[PET-OMat-S+D3(BJ) (machine-learned potential)] orthorhombic Zn₂SnBe₂Te₅ (#44): average volume per atom = 28 Å3/atom
[PET-OMAD-S (machine-learned potential)] trigonal ordered Na₀.₅Li₀.₅TaS₂ (#164), -1% biaxial strain parallel to (0001): average volume per atom = 16 Å3/atom
[HSE06] triclinic V₂Mn₃O₈ (#2): average volume per atom = 13 Å3/atom; vs experimental value: V2Mn3O8 (Cmce): volume 11.99 Å³/atom (diffraction)
[HSE06] tetragonal ordered V₄Mo₀.₅W₀.₅Al (#139): average volume per atom = 14 Å3/atom
[HSE06] IrPb (P63/mmc): average volume per atom = 21 Å3/atom; vs experimental value: volume 19.21 Å³/atom (diffraction)
[MS2] hexagonal AlCsSi (#187): average volume per atom = 32 Å3/atom
[PBEsol] rhombohedral LuKS₂ (#166): average volume per atom = 24 Å3/atom; vs experimental value: volume 24.61 Å³/atom (301 K, diffraction)
[r²SCAN+SOC] rhombohedral InSn₂N (#166): average volume per atom = 21 Å3/atom
[MACE-MPA-0 (machine-learned potential)] MgCaPt2Al2 (P-3m1): average volume per atom = 19 Å3/atom
[r²SCANh] rhombohedral SnTe (#160): average volume per atom = 33 Å3/atom; vs experimental value: SnTe (Fm-3m): volume 31.11 Å³/atom (diffraction)
[r²SCAN+rVV10] Zr3Co4Ge4 (Immm), -1.6% biaxial strain in the (001) plane: average volume per atom = 14 Å3/atom
[MACE-MPA-0 (machine-learned potential)] rhombohedral HfLa₂MgO₆ (#148): average volume per atom = 13 Å3/atom
[HISS+SOC] cubic Zr₃Mg (#221): average volume per atom = 23 Å3/atom
[r²SCAN+SOC] tetragonal Lu₂AgAsSe₂ (#119): average volume per atom = 30 Å3/atom
[LDA] CdAlBiS (R3m): average volume per atom = 27 Å3/atom
[r²SCAN+SOC] tetragonal CuPdHfGe₂ (#119): average volume per atom = 16 Å3/atom
[MACE-MPA-0 (machine-learned potential)] tetragonal LaAs₂O₄I (#123): average volume per atom = 16 Å3/atom
[r²SCAN-L] Pt2Ni2GeSi (P4mm): average volume per atom = 13 Å3/atom
[MACE-MPA-0 (machine-learned potential)] tetragonal CdSb₂ (#98), +1.5% biaxial strain parallel to (110): average volume per atom = 34 Å3/atom
[HSE06] tetragonal LuSF (#129): average volume per atom = 15 Å3/atom; vs experimental value: LuSF (R-3m): volume 18.72 Å³/atom (diffraction)
[SevenNet-l3i5 (machine-learned potential)] orthorhombic Pb₃SeTe₂ (#71), -1% biaxial strain parallel to (001): average volume per atom = 33 Å3/atom
[TM] RuPt3Cu2Al6 (I4mm): average volume per atom = 14 Å3/atom
[PET-OMAD-S (machine-learned potential)] monoclinic YInTe₂ (#8): average volume per atom = 33 Å3/atom
[PBEsol] orthorhombic RuMgO₄ (#30): average volume per atom = 10 Å3/atom
[GFN1-xTB (tight binding)] SnSi2Ge3 (P3m1), -0.5% biaxial strain in the (0001) plane: average volume per atom = 24 Å3/atom
[AM05] cubic Li₃Sb (#225): average volume per atom = 17 Å3/atom; vs experimental value: volume 17.64 Å³/atom (diffraction)
[PET-MAD-S 1.6+D3(BJ) (machine-learned potential)] Sn3Pb2Si3 (P3m1), -0.5% biaxial strain in the (10-10) plane: average volume per atom = 30 Å3/atom
[optB86b-vdW] cubic CoTa (#221) (remark: not the ground state): average volume per atom = 14 Å3/atom
[HSE06] tetragonal BiCdCa (#139): average volume per atom = 29 Å3/atom
[PBEsol] trigonal PbSn₃Cs₄Sb₄ (#156), -1.6% biaxial strain parallel to (101̄0): average volume per atom = 40 Å3/atom
[r2SCAN] rhombohedral ordered K₀.₅Na₀.₅SrBr₃ (#146): average volume per atom = 37 Å3/atom
[SevenNet-0 (machine-learned potential)] Pd2InHf (Cmmm): average volume per atom = 19 Å3/atom